DFT results

ordered Mg0.5Hg0.5O in P3m1
functional: LDA
average volume per atom: 13.9 Å3/atom

H2CdSiO4 in Pm
functional: HSE06
computed minimum direct band gap: 4.435 eV

TaNbAsP in P3m1, +1.2% shear strain between [11-20] and [0001]
functional: PBE
remark: doubtful
mean magnitude of the group velocity on the Fermi surface: 2.916 10⁵ m/s

rock-salt CrN in Fm-3m
functional: r2SCAN
remark: not the ground state; doubtful
average volume per atom: 9.2 Å3/atom
observed: volume = 8.92 Å³/atom (diffraction)

Al2CS in R3m, (0001)-plane biaxial strain: -2%
functional: PBE
lowest zone-center optical phonon frequency (negative if imaginary): 143.7 cm-1
mean high-frequency relative permittivity: 7.009
direction-averaged n(0): 2.647

CdZnGa4O8 in C2/m, (001)-plane biaxial strain: -1%
functional: GFN1-xTB (tight binding)
strain energy: 1.244 meV per atom
average in-plane stress (tensile positive): -1.767 GPa

MnFe2Co2Ni7 in P-4m2
functional: MACE-MPA-0 (machine-learned potential)
lowest zone-center optical phonon frequency (negative if imaginary): 110.1 cm-1

SrMgVO4 in I4mm
functional: PET-OMat-S (machine-learned potential)
remark: doubtful: it relaxed to a cell whose proportions differ from the given one's by over 8%
average volume per atom: 12.6 Å3/atom

GaAl2As3 in P3m1, under uniaxial strain of -1.6% in the [1-100] direction
functional: PET-OMAD-S+D3(BJ) (machine-learned potential)
strain energy: 1.779 meV per atom
axial stress under uniaxial loading (tensile positive): -1.574 GPa

Cr3GeN in R-3m
functional: PBE
ΔEf: -0.23 eV per atom

CsPbClI2 in Pmmm
functional: PET-OMAD-S (machine-learned potential)
ΔEf: -1.25 eV per atom

Sc2Ga2YN5 in I-4m2
functional: HSEsol
computed minimum direct band gap: 2.949 eV

BaK2S2 in P-3m1, under uniaxial strain of +0.5% in the [11-20] direction
functional: PBEsol
average volume per atom: 31.7 Å3/atom

AlAg in C2/m, (100)-plane biaxial strain: +0.5%
functional: PBE
unit-cell parameter a: 9.657 angstrom
b: 2.955 angstrom
length of lattice vector c: 4.806 angstrom
density: 6.590 g/cm3
mean NN distance: 2.774 angstrom
minimum first-shell distance around Ag: 2.774 angstrom

GeBiSbTe4 in I-4m2
functional: LDA
remark: without LO-TO splitting
top zone-centre optical mode: 115 cm-1

MoSe2, sheet, isotropic in-plane strain of +1%
functional: revPBE
valence band maximum below the vacuum level: 5.29 eV

ordered Ta0.5Nb0.5Ir in P4/mmm, (001)-plane biaxial strain: -1.6%
functional: PBE
computed energy gap: 0.00 eV

Sr2BiNbO6 in Pmm2
functional: HSE06@PBE
computed energy gap: 2.78 eV

ordered InP0.5As0.5 in P-4m2
functional: PBE
polycrystalline shear wave velocity: 2.346 km/s
ΘD (elastic): 256.2 K

SrCd2Sb2 in P-3m1, with the lattice vectors of BaCd2Sb2
functional: PBE+D3(BJ)
remark: doubtful
electronic density of states near the Fermi level (within about 0.2 eV): 0.027 states/eV per atom

Ga4P2AsSb in I-4, (110)-plane biaxial strain: +0.8%
functional: HSE06@PBE
computed minimum direct band gap: 1.354 eV

ordered Ga0.5Al0.5P in P3m1, under 0.5 GPa
functional: PBE
unit-cell parameter a: 3.873 angstrom
length of lattice vector c: 6.373 angstrom
density: 3.182 g/cm3
mean NN distance: 2.375 angstrom

Zr4In2BO in P-3m1, under 6 GPa
functional: PBEsol
unit-cell parameter a: 3.337 angstrom
length of lattice vector c: 14.37 angstrom
density: 7.443 g/cm3
mean NN distance: 2.468 angstrom
minimum first-shell distance around In: 3.030 angstrom
longest In bond length in the first coordination shell: 3.337 angstrom

AlNbAs2Br2, sheet
functional: PBE
computed energy gap: 0.54 eV

Pb6CdZnSe8 in P2/m, (001)-plane biaxial strain: +1.5%
functional: GFN1-xTB (tight binding)
strain energy: 2.756 meV per atom
average in-plane stress (tensile positive): 0.981 GPa

BiSbS2I2 in Pmn21, +1% uniaxial strain along [100]
functional: HSE06+D3(BJ)
computed energy gap: 2.30 eV

K2HCl in P4/mbm
functional: r2SCAN
computed energy gap: 3.89 eV

PtCo2Ni in P3m1
functional: PET-OMat-S (machine-learned potential)
VRH shear modulus G: 90.99 GPa
E_Hill: 238.2 GPa
elastic stiffness coefficient c11: 364.4 GPa
elastic stiffness coefficient c12: 152.4 GPa
elastic stiffness coefficient c13: 122.0 GPa
elastic stiffness coefficient c33: 350.6 GPa

calcite-type ZnCO3
functional: PBE
average volume per atom: 9.8 Å3/atom
observed: volume = 9.39 Å³/atom (diffraction)

Hf2NbC2N in P3m1
functional: PBE
average volume per atom: 11.9 Å3/atom

V3CrO8 in Cmmm, (001)-plane biaxial strain: +1.5%
functional: PBEsol
longest Cr bond length in the first coordination shell: 1.945 angstrom
relative change in the (001) interplanar spacing: -1.146 %

Mg3Sb2 in P-3m1
functional: PBEsol
remark: doubtful: the gap is so narrow that the bands may be crossed or inverted
computed minimum direct band gap: 1.090 eV